* SrCo₂Ge₂ in I4/mmm: PBE heat of formation -0.42 eV/atom
* NbO₂Cl in P4/nmm: r²SCAN+D4 density ρ 3.39 g/cm^3
* (110) chalcopyrite CuInTe₂ surface, against: TiO2: band alignment (HSE06, as a correction to r²SCAN+rVV10) CBO vs rutile TiO₂ (HSE06) 0.80 eV, hole barrier height from rutile TiO₂ (HSE06) -3.17 eV, min(CBO, VBO) with respect to rutile TiO₂ (HSE06) -3.17 eV
* K₇LiSc₈Cl₁₆F₁₆ in Fmm2: HSE06 computed Eg 6.03 eV
* CaCN₂ in Pnma: r2SCAN magnetization M 0.00 μB per atom
* CuAlO2, doped with 10^20.7 cm⁻³ Mg, grown at 1100 °C with anion share 0.6 and copper share 1 and 10^−0.5 bar of hydrogen, annealed at 550 °C: VASP (PBEsol) (remark: hydrogen from H2 or its compound with the anion, whichever gives it the lower chemical potential) decimal logarithm of the compensation charge density in cm⁻³ 15.47, dopant supersaturation -0.804 eV
* ZrAsP in P4/nmm: LDA density ρ 6.27 g/cm^3, density of states at the Fermi level 0.29 per eV per atom
* Sc₃Sn₇ in Cmmm: r2SCAN heat of formation -0.38 eV/atom
* HfN/HfO₂ (1.8 nm)/SiO₂ (0.7 nm) with 1 N in the oxygen plane and 2 Sc in the contact plane: our DFT code (LDA) threshold voltage (Vt) -0.183 V, log10 of the gate leakage J_leak -1.85 A/cm², channel charge Qch/q 14.3 10¹²/cm², gate effective work function 4.02 eV, work per unit area to separate the interface into two free surfaces 5.99 J m⁻²
* ThBeP₂ in I-42d: HSE06 computed Eg 0.00 eV
* (101) YRhSi surface in Pnma: r2SCAN E_surf 1.25 J m⁻²
* SiC: 4H-SiC with 2 C added and 1 Si removed, structure bf0540: r2SCAN ΔE vs. initial structure -1.05 eV
* AcZnSi in I4₁md: r2SCAN max. atomic moment 0.08 μB, saturation magnetic polarisation Js 0.06 T, magnitude of the spin polarisation P at the Fermi energy 37 %
* TiFeSb in F-43m: r2SCAN heat of formation -0.36 eV/atom
* Au on Ag(111): our DFT code (PBE) minimum site-exchange energy with the second layer -0.04 eV, deviation of OH above the scaling line 0.10 eV, overpotential for oxygen electroreduction 0.734 V, dissolution potential (E_diss) 1.55 V
* Tl2CuPS4 in C222: HSE06 computed Eg 1.73 eV
* Pb₃Ti₇O₂₀ in Cmmm: r²SCAN+rVV10 density ρ 6.23 g/cm^3, cohesive energy (E_coh) 5.99 eV/atom
* NaLiAu in Pnma: r2SCAN heat of formation -0.34 eV/atom
* Rh₂GaSi in P2₁/m: r2SCAN heat of formation -0.72 eV/atom
* W₂As₃ in C2/m: r2SCAN atomic volume 17.5 Å^3/atom
* NbS in P4/nmm: r2SCAN density ρ 6.52 g/cm^3, ΔE vs. competing phases 241 meV per atom, cohesive energy (E_coh) 5.60 eV/atom, density of states at the Fermi level 0.64 per eV per atom
* K₂Tl₁₀U₃O₁₅ in Cm: PBEsol computed min. direct gap 1.43 eV
* fluorite-type SrBr₂: a calculation of Ce³⁺'s light (PBEsol ΔSCF and a learned potential's force constants) width per band of the emission doublet of trivalent cerium at 300 K 139 meV
* Ga₃InSb₄ under −2% strain: HSE with spin-orbit coupling, exact exchange interpolated by composition height of the lowest X or L conduction-band minimum 0.237 eV